DFT results

Within HSEsol, chalcopyrite CuInSe$_2$ (110) [I$\bar{4}$2d] (6.2 Å thin film) is found to have an IP of 5.95 eV. Measurements on CuInSe2 (I-42d) find an ionisation energy of 5.65 eV (single crystal, (011) face, photoelectron spectroscopy).
Within AM05, MgZnSe$_2$ (10$\bar{1}$0) [P6$_3$mc] (7.2 Å thin film) is found to have an IP of 5.99 eV.
A film with its surfaces parallel to the (010) planes of Ga$_2$Se$_3$ (thickness ≈ 12 Å, Te substituted for the outermost Se) was studied in DFT (PBEsol), where its IP equals 5.25 eV.
Within PBE0@PBE, the (100) surface of SnSiO4 [Pmn21] (4.4 Å film) is found to have an IP of 8.55 eV.
A two-dimensional structure of SnScSbTe$_4$ was studied in DFT (PBEsol), where its IP equals 5.11 eV.
PbCdSSe (10$\bar{1}$0) [P6$_3$mc] (3.6 Å thin film) was studied in HSE06@PBE, where its IP equals 5.59 eV.
Within DFT (PBEsol), GaAlWO$_6$ (100) [P$\bar{4}$2$_1$m] (6.9 Å thin film) is found to have an IP of 7.64 eV.
Within SCAN, a film with its surfaces parallel to the (110) planes of InAs (~11 Å thick) is found to have an IP of 5.03 eV.
Within HSE06 hybrid DFT, a film with its surfaces parallel to the (110) planes of PbS (thickness ≈ 8 Å, Sn substituted for the outermost Pb) is found to have an IP of 5.41 eV.
Within PBE+D3(BJ), the (10-10) surface of 2H-SiC [P63mc] (5.4 Å film, hydrogen-capped) is found to have an IP of 5.07 eV.
YTaO$_4$ (100) [P2$_1$] (15.3 Å thin film) was studied in r2SCAN meta-GGA, where its IP equals 7.03 eV.
The (100) surface of Zn4Se2TeS [I-42m] (14.2 Å film) was studied in HSE06@PBE, where its IP equals 5.08 eV.
Within DFT (PBE), Ga$_2$PAs (11$\bar{2}$0) [R3m] (7.8 Å thin film) is found to have an IP of 5.01 eV.
CuPt-type InAlP$_2$ (11$\bar{2}$0) (10.1 Å thin film) was studied in DFT (PBE), where its IP equals 5.45 eV.
A two-dimensional structure of SnPtS$_4$ [P2/m] (2L) was studied in HSE06 hybrid DFT, where its IP equals 6.72 eV.
Within DFT (PBE), β-Ge$_3$N$_4$ (0001) (4.6 Å thin film) is found to have an IP of 6.02 eV.
β-Ga$_2$O$_3$ (100) [C2/m] (12.1 Å thin film) was studied in PBE+D4, where its IP equals 7.03 eV.
Within DFT-LDA, the (001) surface of NaScSi2O6 [C2/c] (10.3 Å film) is found to have an IP of 5.92 eV.
The (11-20) surface of TlAlPAs [P3m1] (6.2 Å film) was studied in PBE+D3, where its IP equals 5.25 eV.
Within DFT (PBE), a sheet of AlGa7Te4Se4 (remark: doubtful) is found to have an IP of 5.03 eV.
A two-dimensional structure of Ge$_5$SiAsP$_5$ [Cm] (2L) was studied in PBE+D3(BJ) (remark: doubtful), where its IP equals 5.09 eV.
Within PBE0@PBE, the (110) surface of Rb4HCl3 [P4/mmm] (9.7 Å film) is found to have an IP of 4.96 eV.
A two-dimensional structure of WTe$_2$ was studied in DFT-LDA, where its IP equals 4.97 eV.
Within vdW-DF-C09, a two-dimensional structure of MoWS$_4$ [C2/m] (3L) is found to have an IP of 5.26 eV.